Relaxed structures from a DFT study of Li on Pb's site in PbS (Fm-3m)

They can include metastable forms and reference structures, such as a clean host or a free molecule. Learned potentials proposed many of the starting structures, and made any amorphous part.

A periodic cell (LiPb26S27, charge +1), relaxed in DD-RSH-CAM:
54
Lattice="8.9129 0 -8.9129 0 8.9129 -8.9129 8.9129 8.9129 0" pbc="T T T"
S 8.375 8.911 -15.808
S 11.864 11.883 -14.855
Pb 11.896 8.914 -14.831
Pb 14.812 11.952 -14.816
S 14.829 14.852 -14.833
Pb 8.913 3.002 -11.871
S 8.909 5.941 -11.888
Pb 11.858 5.921 -11.865
S 11.881 8.914 -11.878
Pb 14.816 8.913 -11.91
S 8.91 11.889 -11.885
Pb 11.858 11.906 -11.863
S 14.855 11.878 -11.859
Pb 8.91 14.832 -11.87
S 11.883 14.868 -11.885
Pb 5.94 5.895 -11.832
Pb 8.938 8.912 -11.808
Pb 5.944 11.929 -11.832
S 5.95 8.909 -11.722
S 9.085 8.905 -9.087
Pb 6.037 2.998 -8.874
S 8.935 3.044 -8.936
Pb 11.865 2.999 -8.918
S 5.936 5.89 -8.885
Pb 8.934 5.882 -8.945
S 11.883 5.938 -8.91
S 2.989 8.913 -8.912
Pb 5.818 8.912 -8.937
Pb 11.804 8.912 -8.945
S 5.935 11.94 -8.883
Pb 8.937 11.938 -8.941
S 11.889 11.887 -8.91
Pb 6.031 14.824 -8.879
S 8.931 14.762 -8.934
Pb 11.859 14.825 -8.92
S 15.813 8.907 -8.379
Pb 8.873 3.002 -6.037
Pb 8.866 14.826 -6.047
S 5.919 2.973 -5.918
S 2.945 5.949 -5.943
Pb 5.896 5.874 -5.907
S 8.882 5.883 -5.937
Pb 11.825 5.898 -5.949
S 11.712 8.917 -5.944
S 8.885 11.929 -5.938
Pb 11.827 11.931 -5.948
Pb 8.929 8.916 -5.827
Pb 14.659 8.913 -5.752
S 5.737 8.913 -5.749
S 2.972 2.958 -2.972
S 5.942 5.943 -2.953
S 8.915 8.919 -2.987
Pb 11.826 8.913 -2.923
Li 0.364 0.053 -0.381
